- potassium calcium lead chloride (K2CaPbCl6) (space group Fm-3m): DFT-LDA conduction-band effective mass 0.68 m_0
- Li2CaAsP (space group Cm): PET-OMat-S (machine-learned potential) atomic volume 18 Å³/atom
- HgSbTe2 (space group Amm2): r²SCAN+rVV10 N(E) within ~0.2 eV of EF 0.403 states/eV per atom, mean Fermi velocity ⟨vF⟩ 8.078 10⁵ m/s
- niobium molybdenum oxide (Nb2MoO8) (space group Cmm2): evGW@r²SCAN calculated direct gap Eg,dir 3.454 eV
- yttrium lutetium antimonide (YLuSb) (space group P4/nmm), lattice fixed to that of YScSb: DFT (PBEsol) elastic stiffness c33 193.8 GPa, elastic stiffness c44 38.91 GPa, polycrystalline Poisson's ratio ν (Hill average) 0.279, aggregate compressional wave velocity VP 4.190 km/s, isotropic aggregate VS 2.319 km/s, ΘD (elastic) 263.8 K
- Ti-Ir-Ga compound TiIr3Ga2 (space group P4/mmm), under an applied pressure of 5 GPa: r²SCAN+SOC atomic volume 14 Å³/atom
- iron indium oxide (FeInO4) (space group I41md), lattice fixed to that of FeAlO4: PBEsol+DMFT largest long-lived d-shell local moment in the paramagnetic state 2.634 Bohr magnetons, maximum short-time (τ = 0) d-shell moment 2.927 Bohr magnetons
- HfZrSe2Te2 (space group P-3m1), (0001) plane strained biaxially by -1%: N12 N(E) within ~0.4 eV of EF 0.270 states/eV per atom
- Cu-In-Sn compound CuInSn (space group F-43m): r2SCAN meta-GGA heat of formation 0.0 eV/atom
- Ga2PN (space group Pmc21): DFT (PBEsol) atomic volume 15 Å³/atom
- Pt-Au-Bi compound PtAuBi2 (space group P-3m1): HSE06 hybrid DFT calculated energy gap 0.0 eV
- copper aluminum fluoride (CuAlF4) (space group P-43m), under an applied pressure of 4 GPa: r2SCAN meta-GGA lattice parameter along the a axis 4.254 Å, theoretical density 3.591 g cm⁻³, nearest-neighbor distance averaged over all atoms 1.729 Å
- CoCu7 (space group Fm-3m): EAM (force field) (remark: not the ground state; without LO-TO splitting) maximum zone-center phonon frequency (no LO-TO splitting) 286 cm-1
- C12H12N2Te2 (space group P-1): rVV10 conduction-band effective mass 0.99 m_0
- WMoSi3C5 (space group R3m): SCAN+rVV10 (remark: doubtful: it includes the strain energy of another functional's geometry) heat of formation 0.2 eV/atom
- Cd3Be3Se2Te4 (space group Cm): r2SCAN meta-GGA heat of formation -0.6 eV/atom
- Zr3S3Se2Te (space group Cm), (001) plane strained biaxially by -1.5%: r²SCAN+D3(BJ) atomic volume 25 Å³/atom
- Mg4SeSTe2 (space group Aem2): r2SCAN meta-GGA B0 46 GPa
- silver copper antimonide (AgCu2Sb4) (space group R-3m): r²SCAN+SOC atomic volume 23 Å³/atom
- Ti3ZrS3Se5 (space group Cm), under an applied pressure of 4 GPa: r²SCAN+D3(BJ) calculated energy gap 0.0 eV
- Cs3O4F (space group I4/mmm): SCAN+rVV10 N(E) within ~0.2 eV of EF 1.592 states/eV per atom
- cadmium mercury zinc sulfide (CdHg3Zn4S8) (space group P3m1): DFT (PBEsol) atomic volume 22 Å³/atom
- Au2Co2TeO6 (space group C2/m): DFT (PBEsol) N(E) within ~0.4 eV of EF 0.600 states/eV per atom, electron spin polarization in an energy window around EF -56.45 %, largest atomic spin magnetic moment 2.503 Bohr magnetons
- C40H42 (space group P-1), under an applied pressure of 1 GPa: rVV10 atomic volume 8 Å³/atom [observed: C40H42 (P-1) at ambient pressure: volume = 9.01 Å³/atom (100 K, diffraction)]
- CsRb3P2Br10 (space group Pmm2), at 0.5 GPa: HSE06 hybrid DFT calculated energy gap 3.1 eV
- Au-Ga-Bi compound Au4Ga3Bi3 (space group P3m1), lattice fixed to that of Au4Ga3Sb3: HSE06 hybrid DFT N(E) within ~0.2 eV of EF 0.313 states/eV per atom
- beryllium mercury telluride (Be3HgTe4) (space group P-43m): r2SCAN meta-GGA calculated energy gap 1.3 eV
- magnesium mercury selenide (Mg3Hg2Se5) (space group I-4m2): r2SCAN meta-GGA harmonic average of the effective mass of holes over crystal directions 0.400 m_0, Hill shear modulus 15.99 GPa, aggregate Young's modulus Y (VRH) 43.36 GPa, elastic stiffness c11 77.22 GPa, elastic stiffness c12 30.38 GPa
- barium magnesium lead oxide (Ba6MgPbO2) (space group Fm-3m): HSE06 hybrid DFT calculated energy gap 0.0 eV
- Sr-Mg-Ag compound SrMg2Ag2 (space group I4/mmm), lattice fixed to that of SrMg2Zn2: rev-vdW-DF2 calculated energy gap 0.0 eV
- Mo-Co compound Mo8Co (space group I4/mmm): DFT (PBEsol) N(E) within ~0.2 eV of EF 0.886 states/eV per atom, electron spin polarization in an energy window around EF 0.82 %, Hill shear modulus 108.8 GPa, aggregate Young's modulus Y (VRH) 287.4 GPa, elastic stiffness c11 413.0 GPa, elastic stiffness c12 194.9 GPa
- CeAu2Si2 (space group I4/mmm): OFR2 heat of formation -0.6 eV/atom